MnP-type PdSn by DFT (PBEsol) -> volume per atom 19 A^3/atom; vs lab value: volume 18.74 Å³/atom (diffraction)
Cd2Zn2Se3Te (space group C2) by PET-OMAD-S (machine-learned potential) -> volume per atom 26 A^3/atom